With r2SCAN+rVV10, we obtain for AlH3AsO3(OH)3 (R3) an energy of formation of -1.40 eV per atom.
With HSE, we obtain for ordered ZrBr1.5Cl0.5 (Cm) a calculated band gap of 0.93 eV.
Calculations on Li3LuO3 (R-3c) with r²SCAN yield a density of 4.98 g/cm³, an energy above competing phases of 103 meV/atom and a cohesive energy of 5.08 eV/atom.
Calculations on W2BeB2 (Cmmm) with r²SCAN yield a density of 13.21 g/cm³, an energy above competing phases of 117 meV/atom, a cohesive energy of 6.67 eV/atom and a states at Fermi level of 0.39 per eV per atom.
With r²SCAN, we obtain for CsZn4SbP2 (P4/mmm) a volume of 23.5 Å³ per atom.
Calculations on B1 lanthanum monotelluride (compare: elements) with RPBE yield a volume in RPBE of 35.07 Å³ per atom and a formation energy in RPBE of -1.559 eV per atom. Measurements on it find a volume of 32.91 Å³/atom (diffraction) and a formation enthalpy of -279.2 kJ/mol (298 K, Knudsen effusion mass spectrometry).
Calculations on Zr2Cr3Ni (P63/mmc) (non-spin-polarized) with r2SCAN+rVV10 yield an energy of formation of 0.06 eV per atom.
With GGA-PBE, we obtain for Cr2MnP (I-42m) a volume of 11.3 Å³ per atom.
Calculations on Mn3CrWN5 (P21) with r2SCAN+rVV10 yield a density of 6.42 g/cm³, an energy above competing phases of 143 meV/atom, a cohesive energy of 5.24 eV/atom and a states at Fermi level of 0.22 per eV per atom.
With r2SCAN+U, we obtain for LiCrV6O8 (C2/m) an energy of formation of -2.18 eV per atom.
Calculations on FeAlO2(OH)2 (Pm) with r²SCAN yield a density of 3.99 g/cm³, an energy above competing phases of 47 meV/atom and a cohesive energy of 4.96 eV/atom.
With r²SCAN, we obtain for Re2Be3B (P63/mmc) a bulk modulus of 284 GPa.
Calculations on LaSbTe (Pnma) with rev-vdW-DF2 yield an energy of formation of -1.31 eV per atom.
With r2SCAN+rVV10, we obtain for Ag3I2Br (Pmmm) a density of 6.86 g/cm³, an energy above competing phases of 14 meV/atom and a cohesive energy of 2.63 eV/atom.
Calculations on Cs2Cr3NpO12 (R3) with r²SCAN yield an energy of formation of -2.22 eV per atom.
With r2SCAN+rVV10, we obtain for GdNiSi2 (Cmcm) a volume of 16.2 Å³ per atom.